MgCeCu2 (P63/mmc): theory against experiment

Lattice constant c. Calculations give 8.285 Å with PBEsol. Experiment gives 8.654 Å (polycrystal, X-ray diffraction).

Lattice constant a. Calculations give 4.555 Å with PBEsol. In the lab it is 4.657 Å (polycrystal, X-ray diffraction).